First-principles data

rhombohedral YGaS2 (R-3m, no. 166) by HSE06 hybrid DFT -> calculated band gap 1.36 eV
tetragonal NaTlF4 (P4/mmm, no. 123) by r2SCAN+rVV10 -> calculated band gap 2.69 eV
Sr2Ga2Se (R-3m) by r2SCAN+rVV10 -> calculated band gap 0.00 eV
rhombohedral Rb4CdP2 (R-3m, no. 166) by HSE06 hybrid DFT -> calculated band gap 1.33 eV
rhombohedral KAsBr6 (R-3, no. 148) by HSE06 hybrid DFT -> calculated band gap 0.87 eV
monoclinic Bi2Se3 (C2/m, no. 12) by HSE06 hybrid DFT -> calculated band gap 0.84 eV [observed: Bi2Se3 (rhombohedral alpha, R-3m): band gap = 0.35 eV]
rhombohedral CeP2O7 (R-3, no. 148), no spin by r2SCAN meta-GGA -> calculated band gap 1.90 eV
orthorhombic KZnAs (Pnma, no. 62) by HSE06+D3 -> calculated band gap 1.34 eV
rhombohedral InSiTe3 (R-3, no. 148) by HSE06 hybrid DFT -> calculated band gap 1.33 eV
orthorhombic Ba3TaAs3O (Pnma, no. 62) by HSE06 hybrid DFT -> calculated band gap 1.64 eV
rhombohedral K2Pb2O3 (R32, no. 155) by an optimally tuned hybrid with spin-orbit coupling -> calculated band gap 2.65 eV
AlSeCl (P21/m) by HSE06 hybrid DFT -> calculated band gap 4.20 eV